{"compound": "ordered Sn0.25Ge0.75O2", "space_group": "#71", "method": "GGA-PBEsol", "remark": "doubtful", "static permittivity": 16}
{"compound": "M'-LuO4Ta", "system": "+2.4% biaxial strain in the (100) plane", "method": "HSE06+BSE", "remark": "doubtful", "binding energy of the lowest direct exciton [eV]": 1.024, "energy of the lowest bright exciton [eV]": 5.107, "refractive index at 589 nm with excitons": 2.183}
{"compound": "AgAu2Cu5", "space_group": "#65", "method": "GGA-PBEsol", "density of states within about 0.4 eV of the Fermi level [states/eV per atom]": 0.277, "shear modulus (Hill average) [GPa]": 48.16, "Young's modulus (Hill average) [GPa]": 131.5, "highest zone-centre vibration of the computed cell [cm⁻¹]": 219.7, "energy of mixing from Au3Cu5 and Ag3Cu5 in the Cmmm structure [meV/atom]": -16.46, "Poisson's ratio (Hill average)": 0.365}
{"compound": "Pb2SSe2Zn", "space_group": "#44", "method": "HSE", "calculated band gap [eV]": 0.3}
{"compound": "AgGa5S8", "space_group": "#216", "system": "on the lattice of Sc5AgS8", "method": "TASK", "calculated smallest direct gap [eV]": 0.594}
{"compound": "BiOSbSr4", "space_group": "#107", "method": "MACE-MPA-0+D3(BJ) (machine-learned potential)", "lowest optical phonon at the zone centre (negative if imaginary) [cm⁻¹]": 58.06}
{"compound": "IrRu7", "space_group": "Fm-3m", "method": "HSE", "remark": "doubtful: it includes the strain energy of another functional's geometry", "energy of formation [eV/atom]": 0.1}
{"compound": "CdCu6In", "space_group": "#187", "method": "PET-OMAD-S (machine-learned potential)", "volume [Å³/atom]": 14}
{"compound": "BaSrGa4O8", "space_group": "P-31m", "system": "on the lattice of BaSrAl4O8", "method": "r²SCAN", "calculated band gap [eV]": 3.8}
{"compound": "Ag2BeGeS4", "space_group": "#82", "system": "+3.38% shear strain between [110] and [001]", "method": "r²SCAN", "remark": "without LO-TO splitting", "top optical phonon [cm-1]": 518}
{"compound": "O8Sn3Sr2", "space_group": "#12", "method": "HSE", "mean electron mass [m_e]": 0.36}
{"compound": "La6LuO2Sc", "space_group": "#225", "system": "+1% biaxial strain in the (001) plane, other dimensions held", "method": "HSE", "lowest optical phonon at the zone centre (negative if imaginary) [cm⁻¹]": 46.89}
{"compound": "AgInPt2", "space_group": "#123", "method": "GGA-PBEsol", "elastic constant C13 [GPa]": 162.3, "elastic constant C33 [GPa]": 240.8, "elastic constant C44 [GPa]": 81.12, "Poisson's ratio (Hill average)": 0.347, "longitudinal speed of sound in a polycrystal [km/s]": 4.158, "transverse speed of sound in a polycrystal [km/s]": 2.015}
{"compound": "BrO4Sb3", "space_group": "#123", "method": "PBEsol+D3", "energy of formation [eV/atom]": -1.3}
{"compound": "CGe3Pb4", "space_group": "#156", "method": "HSE", "energy of formation [eV/atom]": 0.6}
{"compound": "4H-CSi", "experiment": "CSi (R3m): volume = 10.35 Å³/atom (diffraction)", "method": "r²SCAN", "volume [Å³/atom]": 10}